First-principles data

Experimentally, Mg2Si (Fm-3m) has a formation enthalpy of -67 kJ/mol. vdW-DF2 gives antifluorite Mg₂Si an enthalpy of formation of -0.18 eV/atom. Experimentally, CsPbI3 (Pnma) has a formation enthalpy of -538.9 kJ/mol (solution calorimetry in DMSO). revTPSS predicts that black orthorhombic CsPbI₃ has an enthalpy of formation of -1.06 eV/atom. When LaSbS2Br2 (P21/c) is measured, the volume is 28.48 Å³/atom (diffraction). optB86b-vdW gives LaSbS₂Br₂ in P2₁/c an average volume per atom of 27.8 Å³ per atom. Experimentally, AgInSe2 (I-42d) has a formation enthalpy of -241.8 kJ/mol. BEEF-vdW predicts that chalcopyrite AgInSe₂ has an enthalpy of formation of -0.42 eV/atom. Experiment gives CsCdAuS2 (Cmme) a volume of 27.93 Å³/atom (diffraction). revPBE+D3 predicts that CsCdAuS2 in Cmme has an average volume per atom of 27.8 Å³ per atom. HSEsol gives Cs2Ba3(P2O7)2 in P212121 a calculated band-gap energy of 6.62 eV. In experiments on YOs2 (P63/mmc), the formation enthalpy is -74.4 kJ/mol (powder, direct synthesis calorimetry at 1473 K). r²SCAN predicts that hexagonal Laves phase YOs₂ has an enthalpy of formation of -0.33 eV/atom. When MgNi3C (Pm-3m) is measured, the Debye temperature is 287 K (cubic antiperovskite, ceramic, calorimetric, specific heat at 8 T). PBEsol predicts that cubic antiperovskite MgNi₃C has a longitudinal wave velocity v_l of 6.48 km/s, a shear wave velocity of 3.05 km/s and a Debye temperature θ_D of 450 K. In experiments on LiTaO3 (R3c), the band gap is 4.7 eV. r²SCAN0 predicts that ferroelectric LiTaO3 in R3c (on the r2SCAN structure) has a calculated band-gap energy of 6.52 eV. In experiments on GaS (P63/mmc), the bulk modulus is 37 GPa. HSE06+D3, Reuss's bound, as under hydrostatic pressure gives hexagonal GaS an incompressibility of 36 GPa. Experiment gives LaSe (Fm-3m) a = 6.067 Å (fcc). LAK predicts that rocksalt LaSe has an a-axis length of 6.199 Å. Measurements on ZrTe3O8 (Ia-3) find a volume of 15.06 Å³/atom (293 K, diffraction). PBEsol predicts that ZrTe₃O₈ in Ia3̄ has an average volume per atom of 14.9 Å³ per atom. When Sr2TiO4 (I4/mmm) is measured, the formation enthalpy is -2288 kJ/mol, or -3.387 eV/atom (298 K, Kubaschewski's thermochemical tables). r²SCAN0 gives layered perovskite Sr₂TiO₄ an enthalpy of formation of -3.38 eV/atom. Experiment gives In2Te3 (F-43m) a volume of 35.18 Å³/atom (diffraction). PET-OMATPES (a learned potential that was trained on r²SCAN), at its own relaxed structure and not DFT's gives In₂Te₃ in Imm2 an average volume per atom of 37.1 Å³ per atom. Experimentally, KTaO3 (Pm-3m) has a volume of 12.69 Å³/atom (298 K, diffraction). r²SCAN0 gives KTaO3 in Pm-3m an average volume per atom of 12.5 Å³ per atom. Measurements on CoS2 (Pa-3) find a volume of 14.16 Å³/atom (295 K, diffraction). rVV10 gives cattierite (CoS₂) an average volume per atom of 14.5 Å³ per atom. rev-vdW-DF2 predicts that TiFe in Pm-3m has a spin moment per Ti atom of 0.00 μ_B and a spin moment per Fe atom of 0.00 μ_B. Experiment gives ZnTe (F-43m) an electronic permittivity of 7.28 (sphalerite). r²SCAN0 predicts that zincblende ZnTe has an ε_∞ of 6.90. When Cu (Fm-3m) is measured, the bulk modulus is 137 GPa (300 K). MS2 predicts that Cu in Fm3̄m has an incompressibility of 168 GPa. As measured, KVO3 (Pbcm) has a = 5.176, b = 10.794, c = 5.68 Å (diffraction, on the paper's own axes). HSE06+D3 predicts that KVO₃ in Pbcm has an a-axis length of 5.129 Å, a unit-cell edge length b of 10.538 Å and a c lattice constant of 5.607 Å. In experiments on NaCrSi2O6 (C2/c), the volume is 10.46 Å³/atom (diffraction). RPBE gives kosmochlor (NaCrSi₂O₆) an average volume per atom of 11.2 Å³ per atom. r²SCAN gives BiTeCl in P6₃mc an average volume per atom of 34.7 Å³ per atom. PBEsol gives CdI2-type VCl₂ (remark: in its own antiferromagnetic order) a magnetic moment per atom of 0.00 Bohr magnetons per atom. In the lab, ZnO (P63mc) shows a bulk modulus of 141.4 GPa. HSE06 predicts that B4 ZnO has an incompressibility of 145 GPa. When Cd3P2 (P42/nmc) is measured, the band gap is 0.55 eV (tetragonal). HSE06 gives tetragonal Cd₃P₂ a calculated E_g^dir of 0.66 eV. As measured, NdScO3 (Pnma) has a = 5.776, b = 8.003, c = 5.576 Å (orthorhombic perovskite, Pnma setting, powder X-ray diffraction, on the paper's own axes). vdW-DF-cx predicts that NdScO3 in Pnma has an a-axis length of 5.781 Å, a unit-cell edge length b of 7.981 Å and a c lattice constant of 5.557 Å. When LiIO3 (P63) is measured, the volume is 13.44 Å³/atom (diffraction). PBE+D3 gives LiIO3 in P63 an average volume per atom of 13.1 Å³ per atom. Measurements on RbCu2VS4 (Ama2) find a band gap of 1.45 eV (optical measurement). HSE06+D3 gives RbCu₂VS₄ in Ama2 a calculated band-gap energy of 2.14 eV. In experiments on FeSe (P4/nmm), the Debye temperature is 223 K (in the orthorhombic phase below about 90 K, from the low-temperature heat capacity, on a single crystal). r²SCANh gives beta-FeSe in P4/nmm a Debye temperature θ_D of 196 K. r²SCAN0 gives Tl₂Cu₂SnS₄ in Ibam an enthalpy of formation of -0.49 eV/atom. In the lab, Yb2Ti2O7 (Fd-3m) shows an ordered moment of 0.95 μB (for Yb, at 0.06 K, by neutron diffraction, on a powder). optB86b-vdW predicts that Yb₂Ti₂O₇ in Fd3̄m has a spin moment per Yb atom of 0.77 μ_B. HSEsol predicts that dimorphite (As₄S₃) has an isotropic modulus of rigidity of 3.24 GPa, a polycrystalline Young's modulus E of 8.16 GPa, an isotropic Poisson's ratio of 0.258, an elastic stiffness c11 of 10.9 GPa, an elastic stiffness c12 of 4.0 GPa and an elastic stiffness c13 of 3.5 GPa.